Calculated properties

When unstrained Bi2Se2Te (rhombohedral tetradymite-type, R-3m) is measured, the highest zone-centre phonon is 159 cm⁻¹ (300 K, polarised micro-Raman). Within GFN1-xTB (tight binding), skippenite (Bi2Se2Te) in #166 ((0001)-plane biaxial strain: +1.5%, cell clamped out of plane) (remark: without LO-TO splitting) is found to have a top optical phonon of 202 cm-1.

Ti3Zn in #194 was studied in DFT-PBEsol, where its bulk modulus equals 120 GPa.

NbSi3C4 in #160 was studied in PET-OMAD-S (machine-learned potential) (remark: doubtful: the cell is unstable against strain in DFT), where its elastic constant C44 equals 30.05 GPa and its Poisson's ratio (Hill average) equals 0.331.

Within DFT-PBEsol, CuBiW2O8 in P1 (+1% biaxial strain in the (001) plane, other dimensions held) (remark: without LO-TO splitting) is found to have a top optical phonon of 871 cm-1.